[BEEF-vdW] Cu2AuBiSe4 [I-42m] (remark: doubtful: the cell and its end members may not have kept one structure): formation energy referenced to the I-42m phases of Cu3BiSe4 and Au3BiSe4 = 6.232 meV/atom
[PET-OMAD-S (machine-learned potential)] hexagonal NiTe (remark: without LO-TO splitting): highest optical phonon frequency at Γ = 213 cm⁻¹
[PBEsol] Na3LiSr2O4 [Cm], +1% biaxial strain in the (100) plane: calculated direct band gap = 2.791 eV
[PET-OMat-S (machine-learned potential)] PbCdSSe [P3m1, no. 156]: lowest zone-center optical phonon frequency (negative if imaginary) = 38.07 cm⁻¹, directionally averaged lattice thermal conductivity κL at 300 K = 2.040 W m-1 K-1, κph(300 K) perpendicular to the c axis = 2.325 W m-1 K-1, lattice contribution to the c-axis thermal conductivity at 300 K = 1.471 W m-1 K-1, mean κ_lat of the monoisotopic crystal at T = 300 K = 2.054 W m-1 K-1
[HSE06] MoCo4Al3 [P4/mmm, no. 123]: single-crystal elastic constant C13 = 57.95 GPa, single-crystal elastic constant C33 = 212.7 GPa, single-crystal elastic constant C44 = 117.1 GPa, largest single-site spin moment (m_max) = 1.219 μ_B, ν (Hill average) = 0.144, aggregate compressional wave velocity VP = 5.870 km/s
[r2SCAN] ZnPtH6 [R-3, no. 148]: calculated direct band gap = 2.596 eV
[r2SCAN] Ru5Cu [P-6m2, no. 187]: electrical resistivity at 300 K = 12.4 μΩ cm
[PET-MAD-S 1.6 (machine-learned potential)] Pb7Se5Te2 [R-3m]: formation energy per atom = -0.63 eV/atom
[r2SCAN] Pd3CuSn2 [P4/mmm, no. 123]: electronic density of states near the Fermi level (within about 0.2 eV) = 0.421 states/eV per atom, isotropically averaged Drude plasma energy = 5.993 eV, basal-plane Drude plasma energy ħω_p = 6.169 eV, intraband plasma frequency ωp (E ∥ c) = 5.625 eV, ⟨ρλ⟩ (orientational average) = 10.44 10⁻¹⁶ Ω m², resistivity–mean free path product in the basal plane = 9.883 10⁻¹⁶ Ω m²
[PBEsol+DMFT] MoN2 [P-6m2, no. 187]: calculated bandgap energy = 1.10 eV
[PET-OMAD-S (machine-learned potential)] AuInSe2 [P1, no. 1]: volume = 25.6 Å³/atom
[HSE06] CaOsPtSi2 [I-4m2]: lowest zone-center optical phonon frequency (negative if imaginary) = 126.5 cm⁻¹
[r2SCAN+D3(BJ)] W2VS3Se3 [Cm, no. 8]: electronic density of states near the Fermi level (within about 0.2 eV) = 0.364 states/eV per atom
[HSE06] TeN2 [Fd-3m, no. 227] (remark: doubtful): calculated bandgap energy = 0.75 eV
[r2SCAN] ordered MgSe0.5Te0.5 [R-3m, no. 166], +0.5% uniaxial strain along [1-100]: lowest zone-center optical phonon frequency (negative if imaginary) = 76.07 cm⁻¹, directionally averaged lattice thermal conductivity κL at 300 K = 2.417 W m-1 K-1, κph(300 K) perpendicular to the c axis = 2.288 W m-1 K-1, lattice contribution to the c-axis thermal conductivity at 300 K = 2.675 W m-1 K-1, mean κ_lat of the monoisotopic crystal at T = 300 K = 2.444 W m-1 K-1
[PBEsol] BaAu2Ni [R-3m, no. 166]: volume = 23.4 Å³/atom
[PBEsol] ZrTiCSe [R3m, no. 160]: lowest zone-center optical phonon frequency (negative if imaginary) = 190.4 cm⁻¹
[vdW-DF] MgZr3N [Pm-3m]: electronic density of states near the Fermi level (within about 0.2 eV) = 0.516 states/eV per atom
[PBEsol] Sn2SiGe3 [P3m1, no. 156] (remark: without LO-TO splitting): highest optical phonon frequency at Γ = 336 cm⁻¹
[PET-OMat-S (machine-learned potential)] Mo3CuAl2 [P2/m, no. 10]: lowest zone-center optical phonon frequency (negative if imaginary) = 38.27 cm⁻¹
[AM05] GaSbO4 [F-43m]: calculated bandgap energy = 2.05 eV
[SevenNet-l3i5 (machine-learned potential)] MgZn4SSe4 [I-4m2], +1% uniaxial strain along [001]: strain-induced change in total energy = 0.295 meV/atom, stress along the uniaxial loading direction (positive for tension) = 0.407 GPa
[TPSS] NbW4Mo [C2/m, no. 12], -3% uniaxial strain along [010]: electronic density of states near the Fermi level (within about 0.2 eV) = 0.406 states/eV per atom
[PBEsol] In3Ga3NAs5 [Pmm2]: lowest zone-center optical phonon frequency (negative if imaginary) = -71.68 cm⁻¹
[r2SCAN] BaY2O4 [Fd-3m, no. 227]: volume = 17.6 Å³/atom
[SevenNet-0 (machine-learned potential)] KPF6 [R-3, no. 148]: volume = 14.2 Å³/atom [measured: KPF6 (Pa-3): volume 14.32 Å³/atom (diffraction)]
[PET-OMat-S (machine-learned potential)] Ta4ZnAlN2 [P-6m2, no. 187] (remark: without LO-TO splitting): highest optical phonon frequency at Γ = 593 cm⁻¹
[r2SCAN+D3(BJ)] ordered Hf0.5Zr0.5SSe [Cm, no. 8], +3% uniaxial strain along [010]: volume = 24.4 Å³/atom
[r2SCAN+D3(BJ)] VNICl3 [P-1, no. 2] (remark: without LO-TO splitting): highest optical phonon frequency at Γ = 1069 cm⁻¹
[r2SCAN+D3(BJ)] V2S [P4/nmm, no. 129]: volume = 13.8 Å³/atom
[r2SCAN] Hg3PClI2 [Pm]: volume = 32.4 Å³/atom
[r2SCAN] In2Si2S3O3 [P1, no. 1]: electron band mass = 0.53 mₑ